Computed values

At the DFT-r2SCAN level, In4Ga2PAs5 (space group Pmm2) shows a lattice constant a of 4.177 Å, a lattice constant b of 4.189 Å and a lattice constant c of 17.86 Å.
At the DFT-PBEsol level, Gd on the Mo site (Gd_{Mo}) in C40 molybdenum disilicide (on 1 of 9 sublattice sites) shows a lattice constant a of 4.673 Å, a lattice constant c of 6.560 Å, a mean distance from the doped site to its 10 nearest neighbours of 2.715 Å and a change in volume per atom of 3.872 %.
At the DFT-r2SCAN level, Cl on the N site (Cl_{N}) in w-boron nitride (4.17% Cl substitution) (remark: doubtful: the cell's symmetry or starting geometry may have kept it from a lower structure) shows a lattice constant a of 2.572 Å, a lattice constant c of 4.266 Å, a mean distance from the doped site to its 4 nearest neighbours of 1.867 Å and a change in volume per atom of 3.638 %.
At the DFT-r2SCAN level, Sr4Fe4O11 (space group Cmmm, orthorhombic) (remark: not the ground state) shows a lattice constant a of 7.662 Å, a lattice constant b of 10.96 Å and a lattice constant c of 5.460 Å. Measurements on it find a = 7.702, b = 10.974, c = 5.473 Å (diffraction, on the paper's own axes).
According to DFT-r2SCAN, MnRh2Ga (space group Fm-3m, cubic) has a lattice constant a of 6.021 Å.
At the DFT-r2SCAN level, Mg substituting for Mn in Rb2MnF5 (space group P4/mmm) (1 in 4) shows a lattice constant a of 6.119 Å, a lattice constant c of 4.027 Å, a mean distance from the doped site to its 6 nearest neighbours of 2.013 Å and a change in volume per atom of 0.116 %.
According to DFT-PBEsol, dicalcium plumbide (Ca2Pb) (space group Pnma, orthorhombic) has a lattice constant a of 7.353 Å, a lattice constant b of 5.263 Å, a lattice constant c of 9.528 Å, a density of 5.177 g/cm³, a mean distance to the nearest neighbour of 3.211 Å and a shortest distance between two atoms of 3.144 Å. In the lab, Ca2Pb (Pnma) shows a = 8.072, b = 5.1, c = 9.647 Å (cell quoted from ICSD entry 58920, on the paper's own axes).
At the DFT-r2SCAN level, CdZn3Te4 (space group P-4m2) shows a lattice constant a of 4.390 Å and a lattice constant c of 12.52 Å.
According to DFT-HSE06, MgCdHgTe3 (space group Cm, monoclinic) has a lattice constant a of 15.30 Å, a lattice constant b of 4.632 Å, a lattice constant c of 6.511 Å, a density of 5.727 g/cm³, a mean distance to the nearest neighbour of 2.812 Å and a β of the conventional cell of 115.2 °.
According to DFT-r2SCAN, Ti4NbCN4 (space group R-3m) has a lattice constant a of 3.022 Å and a lattice constant c of 37.39 Å.
According to DFT-r2SCAN, As on the Ge site (As_{Ge}) in BaIrGe (space group P4/nmm, tetragonal) (on 1 of 16 sublattice sites) has a lattice constant a of 4.191 Å, a lattice constant c of 10.03 Å, a mean distance from the doped site to its 4 nearest neighbours of 2.450 Å and a change in volume per atom of -0.393 %.
At the DFT-r2SCAN level, I on the Te site (I_{Te}) (site 2 of 4) in a sheet of TaMoTe4 (on 1 of 24 sublattice sites) shows a lattice constant a of 3.420 Å, a lattice constant b of 6.503 Å, a height between the outermost atoms of 4.259 Å, a mean distance from the doped site to its 3 nearest neighbours of 2.791 Å and a change in area per atom of 0.753 %.
According to DFT-r2SCAN, MnFeGe (space group Pmmn, orthorhombic) has a lattice constant a of 3.139 Å, a lattice constant b of 3.883 Å and a lattice constant c of 6.583 Å.
According to DFT-HSE06, ZrGeO4 (space group I41/a) has a lattice constant a of 4.862 Å and a lattice constant c of 10.55 Å. In the lab, ZrGeO4 (I41/a) shows a = 4.87, c = 10.57 Å (scheelite type).
According to DFT-r2SCAN, Cd on the Al site (Cd_{Al}) (site 1 of 3) in ordered In0.25Al0.75N (space group R3m, rhombohedral) (on 1 of 12 sublattice sites) has a lattice constant a of 3.216 Å, a lattice constant c of 32.07 Å, a mean distance from the doped site to its 4 nearest neighbours of 2.172 Å and a change in volume per atom of 2.804 %.
At the DFT-r2SCAN level, Sn on the In site (Sn_{In}) in Ca2Zn4InGa3 (space group P-4m2, tetragonal) (on 1 of 4 sublattice sites) shows a lattice constant a of 4.174 Å, a lattice constant c of 11.27 Å, a mean distance from the doped site to its 8 nearest neighbours of 2.841 Å and a change in volume per atom of 0.015 %.
At the DFT-r2SCAN level, Pt on the Mo site (Pt_{Mo}) in MAX-phase Mo2GaC (on 1 of 16 sublattice sites) shows a lattice constant a of 3.038 Å, a lattice constant c of 13.30 Å, a mean distance from the doped site to its 3 nearest neighbours of 2.447 Å and a change in volume per atom of 0.138 %.
At the DFT-r2SCAN level, Zn on the In site (Zn_{In}) in Sr2MgIn2 (space group P4/mbm, tetragonal) (on 1 of 12 sublattice sites) shows a lattice constant a of 7.988 Å, a lattice constant c of 5.194 Å, a mean distance from the doped site to its 9 nearest neighbours of 3.331 Å and a change in volume per atom of -0.823 %.
At the DFT-r2SCAN level, Zr substituting for Bi in Ca2BiTaO6 (space group R-3) (1 in 4) shows a lattice constant a of 5.842 Å, a lattice constant c of 13.89 Å, a mean distance from the doped site to its 6 nearest neighbours of 2.142 Å and a change in volume per atom of -2.734 %.
According to DFT-HSE06, Sb on the Bi site (Sb_{Bi}) (site 2 of 2) in SrBi2ZrO6 (space group R3, rhombohedral) (on 1 of 8 sublattice sites) has a lattice constant a of 6.071 Å, a lattice constant c of 15.63 Å and a change in volume per atom of 2.633 %.
At the r2SCAN+D3(BJ) level, NbW3S6Se2 (space group P3m1, trigonal) shows a lattice constant a of 3.240 Å and a lattice constant c of 24.99 Å.
At the DFT-PBEsol level, P on the Cu site (P_{Cu}) in distrontium cuprate (Sr2CuO3) (space group Immm, orthorhombic) (on 1 of 5 sublattice sites) shows a lattice constant a of 3.530 Å, a lattice constant b of 3.924 Å, a lattice constant c of 12.47 Å, a mean distance from the doped site to its 4 nearest neighbours of 1.794 Å and a change in volume per atom of 1.538 %.
According to DFT-r2SCAN, Pt substituting for Sn in Cu2SnTe3 (space group Cm) (1 in 5) has a lattice constant a of 7.449 Å, a lattice constant b of 12.82 Å, a lattice constant c of 4.323 Å, a mean distance from the doped site to its 4 nearest neighbours of 2.603 Å and a change in volume per atom of -2.538 %.
At the DFT-r2SCAN level, a substitutional Ti atom (Ti_{Si}) (site 3 of 3) in open-framework silicon (Si24) (space group Cmcm, orthorhombic) (on 1 of 36 sublattice sites) shows a lattice constant a of 3.839 Å, a lattice constant b of 10.79 Å, a lattice constant c of 12.78 Å, a mean distance from the doped site to its 4 nearest neighbours of 2.495 Å and a change in volume per atom of 1.586 %.